Simulation summary

- Lu3LaS4 in Pm-3m: DFT (PBEsol) theoretical density 8.075 g/cm3, average nearest-neighbor distance 2.731 Å, cell length a 5.461 Å, average nearest-neighbor distance around La (CN = 6) 2.731 Å, average nearest-neighbor distance around Lu (CN = 6) 2.731 Å
- Zr2Si in I4/mcm: DFT (PBEsol) theoretical density 6.182 g/cm3, average nearest-neighbor distance 2.744 Å, cell length a 6.555 Å, cell parameter along the c axis 5.265 Å, ⟨d⟩ from the Zr site to its 15 NNs 3.184 Å [expt.: density = 6 g/cm³ (C16), a = 6.581, c = 5.372 Å (diffraction)]
- 211 MAX phase AlNb2C: DFT (PBEsol) theoretical density 6.516 g/cm3, average nearest-neighbor distance 2.340 Å, cell length a 3.091 Å, cell parameter along the c axis 13.85 Å, ⟨d⟩ from the Nb site to its 3 NNs 2.169 Å [expt.: density = 6.5 g/cm³, a = 3.107, c = 13.888 Å (polycrystal, aluminium-poor samples)]
- L12 MgAg3: DFT (PBEsol) theoretical density 8.507 g/cm3, average nearest-neighbor distance 2.885 Å, cell length a 4.080 Å, ⟨d⟩ from the Mg site to its 12 NNs 2.885 Å [expt.: a = 4.109 Å (diffraction)]